[DFT (PBE)] Si12ON15 (Pm): calculated widest gap near the Fermi level = 3.615 eV, calculated gap between filled and empty levels = 0.000 eV
[r2SCAN meta-GGA] In2Ga3AlN6 (P3m1), O incorporated on the N sublattice (O_N) (site 6 of 6), 1 in 24: calculated widest gap near the Fermi level = 0.510 eV, calculated gap between filled and empty levels = 0.000 eV
[HSE06@PBE] β-MgCl2, neutral Cl-site vacancy (V_Cl), 27-atom cell: calculated widest gap near the Fermi level = 3.822 eV, calculated gap between filled and empty levels = 1.550 eV, net spin moment of the cell = 1 μB, largest spin moment on one atom = 0.034 μB [observed: undoped MgCl2 (R-3m): band gap = 9.2 eV]
[MS2] CdBe3S3Se (P3m1), As substituting for S (site 1 of 3), 1 in 12: calculated widest gap near the Fermi level = 1.373 eV, calculated gap between filled and empty levels = 0.000 eV
[PBEsol0] TiSi2O6 (C2): calculated widest gap near the Fermi level = 6.858 eV, calculated gap between filled and empty levels = 6.858 eV
[vdW-DF-C09] ordered Hf0.5Zr0.5O2 (P-4m2), neutral Hf-on-Zr antisite defect (Hf_Zr), 48-atom cell: calculated widest gap near the Fermi level = 4.215 eV, calculated gap between filled and empty levels = 4.215 eV
[PBE+D3] alpha-LiFeO2-type LiInO2: calculated widest gap near the Fermi level = 1.946 eV, calculated gap between filled and empty levels = 1.946 eV [observed: band gap = 4.0 eV (tetragonal, powder, UV-vis diffuse reflectance)]
[r2SCANh] La3CuGeSe7 (P63): calculated widest gap near the Fermi level = 2.109 eV, calculated gap between filled and empty levels = 2.109 eV [observed: band gap = 2.0 eV (hexagonal, approximate value)]
[HSE06@PBE] Al4N3P (Pm), under +1.5% of biaxial strain in the (001) plane (on the ordered crystal's own axes): calculated widest gap near the Fermi level = 1.399 eV, calculated gap between filled and empty levels = 1.399 eV
[HSE06 hybrid DFT] ordered GeS0.5Se0.5, sheet: calculated widest gap near the Fermi level = 1.554 eV, calculated gap between filled and empty levels = 1.554 eV
[DFT (PBEsol)] ordered Mg0.2Zn0.8O (Cm): calculated widest gap near the Fermi level = 1.065 eV, calculated gap between filled and empty levels = 1.065 eV [observed: Mg0.2Zn0.8O (wurtzite, P63mc): band gap = 3.58 eV (film, 300 K, UV-Vis transmittance and reflectance)]
[TPSS] Ga3AlP3As (R3m): calculated widest gap near the Fermi level = 1.341 eV, calculated gap between filled and empty levels = 1.341 eV
[DFT (PBEsol)] antiferrodistortive SrTiO3, neutral Ti-site vacancy (V_Ti), 40-atom cell (remark: doubtful: the moment doesn't fit the electron count, so bands are partly filled on this k-mesh): calculated widest gap near the Fermi level = 1.795 eV, calculated gap between filled and empty levels = 0.000 eV [observed: undoped SrTiO3 (perovskite, I4/mcm): band gap = 3.26 eV (single crystal, 3 K, optical absorption)]
[PW91] SnSiO4 (I41/amd) (remark: doubtful): calculated widest gap near the Fermi level = 2.031 eV
[PBEsol+D3] kochkarite (PbBi4Te7) (P-3m1), neutral Pb-on-Bi antisite defect (Pb_Bi) (site 1 of 2), 36-atom cell: calculated widest gap near the Fermi level = 0.280 eV, calculated gap between filled and empty levels = 0.000 eV [observed: undoped PbBi4Te7 (P-3m1): band gap = 0.2 eV]
[DFT (PBE)] InBr (Cmcm): calculated widest gap near the Fermi level = 1.359 eV, calculated gap between filled and empty levels = 1.359 eV [observed: band gap = 2.13 eV (an indirect exciton gap, at 2 K, by wavelength-modulated absorption, on a single crystal)]
[DFT (PBEsol)] ordered In0.2Ga0.8N (I-4), neutral Ga interstitial (Ga_i), 30-atom cell (remark: doubtful: the moment doesn't fit the electron count, so bands are partly filled on this k-mesh): calculated widest gap near the Fermi level = 0.605 eV, calculated gap between filled and empty levels = 0.000 eV [observed: In0.2Ga0.8N (alloy, P63mc): band gap = 2.58 eV (film, 51 nm, band-edge photoluminescence peak)]
[r2SCAN meta-GGA] Al7PAs6 (Cm): calculated widest gap near the Fermi level = 1.783 eV, calculated gap between filled and empty levels = 1.783 eV
[SCAN] wurtzite BN, Si incorporated on the N sublattice (Si_N), under -0.75% of biaxial strain in the (0001) plane, 1 in 18: calculated widest gap near the Fermi level = 3.182 eV, calculated gap between filled and empty levels = 0.000 eV [observed: undoped BN (phase not stated): band gap = 5.9 eV (298 K)]
[DFT (PBE)] Mg2TiSiO6 (R3), neutral Mg-on-Ti antisite defect (Mg_Ti), 40-atom cell: calculated widest gap near the Fermi level = 3.204 eV, calculated gap between filled and empty levels = 0.000 eV
[DFT (PBEsol)] rock-salt KCl (Fm-3m): calculated widest gap near the Fermi level = 5.135 eV, calculated gap between filled and empty levels = 5.135 eV [observed: band gap = 8.7 eV (rock salt, mostly low-temperature values)]
[revPBE] α-Si3N4 (P31c), O incorporated on the N sublattice (O_N) (site 4 of 4), 1 in 16: calculated widest gap near the Fermi level = 4.560 eV, calculated gap between filled and empty levels = 0.000 eV [observed: undoped Si3N4 (P31c): optical gap = 5.6 eV (powder, diffuse reflectance edge)]
[r2SCAN meta-GGA] inverse spinel MgFe2O4 (Imma): calculated widest gap near the Fermi level = 0.849 eV, calculated gap between filled and empty levels = 0.849 eV
[PBE0@PBE] ordered AlTe0.5Se0.5, As incorporated on the Se sublattice (As_Se) in a sheet, 1 in 9: calculated widest gap near the Fermi level = 1.419 eV, calculated gap between filled and empty levels = 1.404 eV, net spin moment of the cell = 1 μB, largest spin moment on one atom = 0.181 μB
[revPBE] cotunnite-type CaH2 (Pnma), neutral H vacancy (4-fold site), 24-atom cell (remark: doubtful): calculated widest gap near the Fermi level = 2.512 eV, calculated gap between filled and empty levels = 0.000 eV
[WC] CsYCdSe3 (Cmcm), neutral Cd-site vacancy (V_Cd), 36-atom cell (remark: doubtful: the moment doesn't fit the electron count, so bands are partly filled on this k-mesh): calculated widest gap near the Fermi level = 2.101 eV, calculated gap between filled and empty levels = 0.000 eV [observed: CsYCdSe3 (Cmcm): optical gap = 2.54 eV (for light along the 11.1 Å axis, at an unstated temperature, by optical absorption, on a single crystal)]
[PBE+D3] 2H-CuInO2 (P63/mmc): calculated widest gap near the Fermi level = 0.260 eV, calculated gap between filled and empty levels = 0.260 eV
[B3LYP] sinoite (Si2N2O): calculated widest gap near the Fermi level = 6.746 eV, calculated gap between filled and empty levels = 6.746 eV
[WC] ScInAl2O6 (R3), Zn incorporated on the Al sublattice (Zn_Al) (site 2 of 2), 1 in 8: calculated widest gap near the Fermi level = 3.158 eV, calculated gap between filled and empty levels = 0.000 eV
[DFT-LDA] BiSbS2I2 (Pmc21), Ge incorporated on the Bi sublattice (Ge_Bi), 1 in 4: calculated widest gap near the Fermi level = 1.166 eV, calculated gap between filled and empty levels = 0.000 eV
[DFT-LDA] ScGa3Al2N6 (P3m1): calculated widest gap near the Fermi level = 2.428 eV, calculated gap between filled and empty levels = 2.428 eV
[rev-vdW-DF2] Pb2AlNbO6 (Pm), neutral H in an interstitial position (H_i), 30-atom cell: calculated widest gap near the Fermi level = 1.205 eV, calculated gap between filled and empty levels = 0.000 eV